Computed values

compound; symmetry; case; method; atomic volume [Å³ per atom]; measured
Sr2TiSnO6; C2/m; -; r²SCAN+D3(BJ)-ATM; 13; -
ordered Ge0.5Si0.5O2; Cmmm; (001) plane strained biaxially by -2%; MACE-MPA-0+D3(BJ) (machine-learned potential); 8; -
Na2KAs; Fm-3m; -; GGA-PBEsol; 25; -
LiScBaSSe2; Cmcm; (100) plane strained biaxially by -1%; GGA-PBEsol; 22; -
Pb2K2Se3; C2/m; -; PET-OMat-S (machine-learned potential); 38; -
spinel magnesium orthosilicate; -; (001) plane strained biaxially by -2.4%; MACE-MPA-0+D3(BJ) (machine-learned potential); 9; unstrained Mg2SiO4 (Fd-3m): volume = 9.36 Å³/atom (diffraction)
BiCd2Ag3O6; C2/m; (010) plane strained biaxially by -1%; HSE; 16; -
BiInO4; P2/c; -; GGA-PBEsol; 13; -
barium zincate; Cmcm; (010) plane strained biaxially by +2%; r²SCAN; 16; unstrained BaZnO2 (P3121): volume = 17.00 Å³/atom (diffraction)
FeGaN8; P-1; -; r²SCAN; 8; -
AlAu4; I4/m; -; DFT-LDA; 16; AlAu4 (P213): volume = 16.59 Å³/atom (diffraction)
HfNi4Cu; F-43m; -; TM; 12; -
Si7C; P-4m2; under 10 GPa pressure; rMS-RPBEl; 16; -
B27 titanium monosilicide; -; -; HSE; 15; -
In2Al3AsSb4; R3m; -; HSE; 30; -
ThAg2K2S4; C2/m; +1.6% [100] uniaxial strain; SevenNet-0 (machine-learned potential); 26; -
AlGa2Sb3; I-4m2; -; CHGNet 0.3.0 (machine-learned potential); 30; -
SnAgSr2; C2; -; r²SCAN+D3(BJ)-ATM; 33; -
CsPbBr3; Cmcm; -; r²SCAN; 39; CsPbBr3 (Pnma): volume = 39.83 Å³/atom (diffraction)
NiAs-type barium oxide; -; (11-20) plane strained biaxially by -2%; sX-LDA; 19; -
Al8C2S7O; Cm; -; GGA-PBEsol; 18; -
Al4MgAgLa; P4/mmm; -; HSE; 21; -
ordered Mg0.5Cd0.5S0.5Se0.5; Pmm2; -; PET-OMAD-S (machine-learned potential); 25; -
ZrVCu2Ge4; P4mm; -; r²SCAN; 15; -